Simulation summary

At the SevenNet-0 (machine-learned potential) level, Hf3ZrFe4 (I4/mmm) (I4/mmm order with 50% unlike pairs) shows a V/N of 16 Å3/atom. At the revTPSS level, Si4Ge3Sn (Pmm2) (+4.5% equibiaxial strain in (010)) shows a V/N of 25 Å3/atom. According to HSE06, Mn8Ge (I4/mmm) (+0.8% biaxial strain in the (001) plane) has a V/N of 11 Å3/atom. At the MACE-MPA-0 (machine-learned potential) level, NbW6Al intermetallic (P4/mmm) shows a V/N of 16 Å3/atom. According to MACE-MPA-0 (machine-learned potential), iron cobalt aluminum carbide (Fe2CoAlC) (P4/mmm) (at p = 1.5 GPa) has a V/N of 10 Å3/atom. At the r²SCAN level, scandium molybdenum oxide (Sc6MoO12) (R-3) shows a V/N of 11 Å3/atom. At the PBEsol level, thallium manganese tin telluride (Tl2MnSnTe4) (I-42m) (-2% equibiaxial strain in (001)) shows a V/N of 29 Å3/atom. In the lab, unstrained Tl2MnSnTe4 (I-42m) shows a volume of 31.72 Å³/atom (175 K, diffraction). According to HSE06, Sr2LaRuO6 (P-1) has a V/N of 15 Å3/atom. According to HSE06, lithium strontium gold oxide (LiSr2AuO4) (P4/mmm) has a V/N of 14 Å3/atom. At the r²SCAN level, WTi3O8 (Immm) (+1.2% biaxial strain in the (001) plane) shows a V/N of 11 Å3/atom. At the PBEsol level, Ti3MoCu3 intermetallic (R3m) (at p = 3 GPa) shows a V/N of 14 Å3/atom. According to SevenNet-0 (machine-learned potential), PtCu5 intermetallic (C2/m) has a V/N of 13 Å3/atom. At the r²SCAN level, Ru2NiAl intermetallic (Fm-3m) (+0.5% equibiaxial strain in (001)) shows a V/N of 13 Å3/atom. According to PBEsol, potassium lead tantalum oxide (KPbTa2O6) (Fm-3m) (uniaxial [110] strain of +1%) has a V/N of 13 Å3/atom. At the PBEsol level, Zn2Cd2S2SeTe (Fmm2) shows a V/N of 25 Å3/atom. According to r²SCAN, β-Ag2MoO4 has a V/N of 14 Å3/atom. As measured, Ag2MoO4 (Fd-3m) has a volume of 14.45 Å³/atom (298 K, diffraction). According to HSE06, Ga4SnSb2Se (I-42m) has a V/N of 28 Å3/atom. At the r2SCAN-L level, Co2AgCuAl6 intermetallic (P3m1) (at p = 3 GPa) shows a V/N of 14 Å3/atom. According to r²SCAN, AuCu2GaS4 (I-42m) (-1% biaxial strain in the (001) plane) has a V/N of 19 Å3/atom. According to EAM (force field), Cu3Ag intermetallic (P63/mmc) has a V/N of 14 Å3/atom. At the LDA level, PuIn3 (Pm-3m) (remark: not the ground state) shows a V/N of 23 Å3/atom. According to r²SCAN, HfGeSi4N8 (Pm) has a V/N of 12 Å3/atom. At the rVV10 level, Hf4TiS5Se5 (P3m1) shows a V/N of 24 Å3/atom. According to r2SCAN+D3(BJ), C4H16Cl6N2Pt (Immm) has a V/N of 13 Å3/atom. According to PET-OMAD-S (machine-learned potential), barium calcium vanadium oxide (BaCaV2O7) (C2) has a V/N of 16 Å3/atom. According to r2SCAN+rVV10, HfS2 (P63/mmc) has a V/N of 22 Å3/atom. At the r²SCAN level, K2CaBr4 (I4/mmm) shows a V/N of 38 Å3/atom. According to r2SCAN+D3(BJ), YCuP2Se6 (P-31c) has a V/N of 24 Å3/atom. At the PET-OMat-S (machine-learned potential) level, Ba3Ag3AuIn2 intermetallic (Cm) shows a V/N of 31 Å3/atom. According to HSE06+D3, C2H6Zn (P21/c) has a V/N of 10 Å3/atom. At the r2SCAN+rVV10 level, Cr3Ni intermetallic (Pm-3n) (+1% equibiaxial strain in (001)) shows a V/N of 11 Å3/atom. According to MACE-MPA-0 (machine-learned potential), Ni4Pt4Cu intermetallic (I4/mmm) (+3% equibiaxial strain in (110)) has a V/N of 14 Å3/atom.